Simulation summary

Calculations on CdCuS2 [P-4m2] (lattice fixed to that of CuZnS2) with LDA yield a DOS within ~0.2 eV of EF of 0.562 states/eV per atom and a Fermi-surface average of vF of 4.099 10⁵ m/s. With PET-OMat-S (machine-learned potential), we obtain for Co3PtGe4 [Pm] (remark: without LO-TO splitting) a top zone-centre optical mode of 293 cm⁻¹. Calculations on MoW2O9 [Cmmm] with PBEsol (remark: doubtful: the gap is so narrow that the bands may be inverted) yield a hole effective mass (harmonic mean over directions) of 1.853 m_0. With r2SCAN, we obtain for MnCo [P-6m2] (+3% uniaxial strain along [0001]) a cell length a of 2.426 Å, a cell parameter along the c axis of 4.032 Å, a D_calc of 9.200 g cm⁻³, an avg. NN distance rNN of 2.426 Å, a minimum first-shell distance around Mn of 2.426 Å and a distance from Mn to its farthest first-shell neighbor of 2.455 Å. With LDA, we obtain for orthorhombic HfCaO3 ((100)-plane biaxial strain: +1%) a volume per atom of 12.3 Å³/atom. With PBE, we obtain for ZrLaNO2 [Pmma] a calculated bandgap energy of 1.42 eV. In experiments on ZrLaNO2 (Pnma), the band gap is 2.8 eV. With HSE06@PBE, we obtain for ordered Ga0.5Al0.5As [P3m1] ((0001)-plane biaxial strain: +3%) a calculated direct band gap of 1.023 eV. With LDA, we obtain for fluorite-type CoSi2 (-1.2% axial strain in the [111] direction) a lowest zone-center optical phonon frequency (negative if imaginary) of 344.4 cm⁻¹. Calculations on ordered Zr0.5Ti0.5N [P-6m2] ((0001)-plane biaxial strain: +1.5%) with PBEsol yield a DOS within ~0.2 eV of EF of 0.258 states/eV per atom, an E_strain of 8.538 meV atom⁻¹ and a ⟨σ∥⟩ (tension positive) of 8.937 GPa. With PBEsol, we obtain for ordered PbS0.5Se0.5 [C2/m] an avg. NN distance at the Pb site (6 neighbors) of 2.998 Å. Calculations on cubic MoBaO3 (pressurized to 5 GPa) with r2SCAN yield a DOS within ~0.2 eV of EF of 0.366 states/eV per atom. Calculations on HfMoN2 [P-6m2] with PBEsol yield an enthalpy of formation of -1.00 eV atom⁻¹.